DFT (LDA) gives cubic Mg1 N1 Y3 in Pm-3m, cubic a volume of 21.8 Å^3/atom. DFT (LDA) predicts that cubic Ag1 Ga1 Mg1 Rh1 in F-43m, cubic has a volume of 14.6 Å^3/atom. PET-OMat-S (machine-learned potential) predicts that Hf3SnO8 in I-42m (+2.4% biaxial strain in the (001) plane) has a volume of 11.8 Å^3/atom. PET-OMAD-S (machine-learned potential) gives monoclinic ordered In0.5Al0.25Ga0.25As0.5Sb0.5 in Pm, monoclinic (biaxial ε∥ = -1.5%, (001) plane) a volume of 27.8 Å^3/atom. PET-OMAD-S (machine-learned potential) predicts that B11 TiCu (biaxial ε∥ = +1.2%, (100) plane) has a volume of 13.9 Å^3/atom. Experiment gives unstrained TiCu (P4/nmm) a volume of 14.22 Å³/atom (diffraction). DFT-PBEsol predicts that tetragonal Ni1 Te1 Zn1 in P4/nmm, tetragonal has a volume of 16.9 Å^3/atom. DFT-PBEsol gives triclinic Br3 Cd1 Cl3 P1 Rb1 in P1, triclinic a volume of 33.3 Å^3/atom. r2SCAN50 gives SnSi3 in R3m a volume of 22.8 Å^3/atom. SevenNet-l3i5 (machine-learned potential) predicts that tetragonal Cu1 Fe1 N1 in P4/nmm, tetragonal (under 4 GPa pressure) has a volume of 9.8 Å^3/atom. vdW-DF-C09 gives rhombohedral Mg1 N2 Zr1 in R-3m, rhombohedral (under 15 GPa pressure) a volume of 10.7 Å^3/atom. LAK predicts that Li2InO2F in P-3m1 has a volume of 10.3 Å^3/atom. PET-MAD-S 1.6+D3(BJ) (machine-learned potential) predicts that trigonal As8 Ga9 N1 in P31m, trigonal (biaxial ε∥ = +2.4%, (10-10) plane) has a volume of 21.7 Å^3/atom.